Simulation summary

Q: What does r²SCAN give for tetragonal Ag2Al2La (I4/mmm) (+1% uniaxial strain along [110])?
A: The DOS within ~0.2 eV of EF is 0.547 states/eV per atom, the strain energy is 0.426 meV/atom and the uniaxial normal stress (compression negative) is 0.669 GPa.

Task: estimate the optB88-vdW result for CaPbTeBr2 (P2/m).
Answer: hole effective mass (harmonic mean over directions) 0.833 m₀, G_Hill 11.68 GPa, Hill-averaged Young's modulus 29.86 GPa, max. Γ phonon freq. (computed cell) 200.0 1/cm, energy relative to the composition-weighted average of Pb2TeBr2 and Ca2TeBr2 in their R-3m forms -0.661 meV/atom and ν (Hill average) 0.278

Task: estimate the Stillinger-Weber (force field) result for Cd4Hg2S3TeSe2 (Cm) (-1.2% biaxial strain in the (001) plane).
Answer: strain energy 2.715 meV/atom and mean biaxial stress (tension positive) -1.345 GPa

Task: estimate the PET-OMat-S (machine-learned potential) result for orthorhombic IO3Rb (Pmn2_1) (on the lattice of CsIO3) (remark: without LO-TO splitting).
Answer: highest phonon wavenumber at q = 0 (without LO–TO splitting) 760 1/cm

Task: estimate the PET-OMAD-S (machine-learned potential) result for orthorhombic Al2InN5Sc2 (Imm2).
Answer: bulk modulus B 159 GPa

Q: What does r²SCAN give for TeZn (-1.6% uniaxial strain along [111])?
A: The lowest zone-centre optic mode frequency (negative when imaginary) is 177.5 1/cm, the ε∞ (isotropic average) is 7.846 and the long-wavelength refractive index n∞ averaged over polarisation directions is 2.801.
In the lab, unstrained TeZn (F-43m) shows a refractive index of 2.76 (at 1240 nm, 298 K). In the lab, unstrained TeZn (sphalerite, F-43m) shows an electronic permittivity of 7.28.

Task: estimate the HSE06+D3 result for Sr2CdI6 (P-31m) (at 3 GPa).
Answer: atomic volume 37.3 Å3/atom

Task: estimate the GGA-PBEsol result for rhombohedral AsIn5P3Sb (R3m).
Answer: elastic modulus C44 23.52 GPa, ν (Hill average) 0.302, hardness (Vickers, empirical estimate) 3.984 GPa, polycrystalline longitudinal elastic wave velocity vl 4.234 km/s, shear sound speed (polycrystalline) 2.256 km/s and θD from elastic constants 248.1 K

Q: What does PET-OMat-S (machine-learned potential) give for tetragonal HgTe2Zn (P-4m2) (+1.5% biaxial strain in the (001) plane)?
A: The strain energy is 1.972 meV/atom and the mean biaxial stress (tension positive) is 0.632 GPa.

Q: What does SevenNet-0 (machine-learned potential) give for MoN (P63/mmc) (+2.4% biaxial strain in the (11-20) plane)?
A: The atomic volume is 10.5 Å3/atom.
In experiments on unstrained MoN (P63mc), the volume is 10.01 Å³/atom (diffraction).

Task: estimate the GGA-PBEsol result for rhombohedral Be3S2Se2Zn (R3m) (-3% biaxial strain in the (0001) plane).
Answer: calculated bandgap energy 1.10 eV

Q: What does HSE give for cubic BAs (F-43m) (+3.38% shear strain between [110] and [001])?
A: The calculated minimum direct band gap is 3.666 eV.
Experiment gives unstrained BAs (F-43m) a smallest direct gap of 4.12 eV (298 K, ellipsometry).